According to HSE06+D3(BJ), C4H20B4I2N2O6 in P-1 (pressure: 3 GPa) has a volume of 8.8 Å³ per atom.
At the SevenNet-l3i5+D3(BJ) (machine-learned potential) level, C5H12O4 in I-4 (at 4 GPa) shows a volume of 6.5 Å³ per atom. Experiment gives C5H12O4 (I-4) at ambient pressure a volume of 7.49 Å³/atom (15 K, diffraction).
At the mBEEF level, Ni5Si in P-62m shows a volume of 10.3 Å³ per atom.
According to MS0, Ag2Al3Sr in P6/mmm has a volume of 20.1 Å³ per atom.
At the DFT-PBEsol level, RbF5 in I41/amd shows a volume of 16.7 Å³ per atom.
At the r2SCAN+D3(BJ) level, rhombohedral Bi2Se3 in R-3m (under uniaxial strain of -1.5% in the [1-100] direction) shows a volume of 28.9 Å³ per atom. Measurements on unstrained Bi2Se3 (R-3m) find a volume of 28.38 Å³/atom (diffraction).
At the PET-OMAD-S (machine-learned potential) level, YCuSnS3 in P21/m (+1.5% biaxial strain in the (001) plane) shows a volume of 21.0 Å³ per atom.
According to r2SCAN+D3(BJ), SnTe2 in P-3m1 has a volume of 30.7 Å³ per atom.
According to DFT-r2SCAN, BaRh2Sb2 in I4/mmm has a volume of 25.0 Å³ per atom.
At the vdW-DF level, CuF4Na2 in P21/c (+2.4% biaxial strain parallel to (010)) shows a volume of 13.7 Å³ per atom. In experiments on unstrained CuF4Na2 (P21/c), the volume is 12.26 Å³/atom (diffraction).
According to CHGNet 0.3.0 (machine-learned potential), Pt2Sn3 in P21/m has a volume of 23.3 Å³ per atom. In experiments on Pt2Sn3 (P63/mmc), the volume is 21.08 Å³/atom (diffraction).
At the rVV10 level, CSe2 in P-3m1 shows a volume of 17.5 Å³ per atom.
At the DFT-r2SCAN level, AuMgRuTa in F-43m shows a volume of 16.3 Å³ per atom.
According to DFT-HSE06, GePbPt5 in P4/mmm has a volume of 16.7 Å³ per atom.
According to DFT-r2SCAN, Cu3Fe6Ni2Pd in P4/mmm (-2.25% biaxial strain parallel to (001)) has a volume of 11.7 Å³ per atom.
According to SCAN, AsLiSSe in Cm (-0.5% biaxial strain parallel to (100)) has a volume of 20.3 Å³ per atom.
At the DFT-PBEsol level, C4Si in R3m (under uniaxial strain of -1.2% in the [0001] direction) shows a volume of 7.5 Å³ per atom.
According to r2SCAN-L, IO6SrTl in P312 has a volume of 15.4 Å³ per atom.
According to DFT-HSE06, Ir5Sn2 in P4/mmm has a volume of 16.8 Å³ per atom.
At the SevenNet-0+D3(BJ) (machine-learned potential) level, Ca2Cl3Cs2FH2 in C2/m shows a volume of 25.4 Å³ per atom.
At the DFT-PBEsol level, MgPb3S4 in P4/mmm (+3% biaxial strain parallel to (001)) shows a volume of 25.3 Å³ per atom.
According to WC, MnPd8 in I4/mmm has a volume of 14.5 Å³ per atom.
At the DFT-r2SCAN level, MgSSe4Zn4 in R3m (+0.75% biaxial strain parallel to (10-10)) shows a volume of 22.9 Å³ per atom.
According to PET-OMat-S+D3(BJ) (machine-learned potential), Cd5HgS5Se in Cm has a volume of 25.9 Å³ per atom.